First-principles data

As measured, unstrained Sb2SeTe2 (R-3m) has a volume of 30.32 Å³/atom (302 K, diffraction). With LDA, we obtain for tetradymite-type Sb$_{2}$SeTe$_{2}$ (+1.5% uniaxial strain along [11-20]) an atomic volume of 29.6 Å3/atom.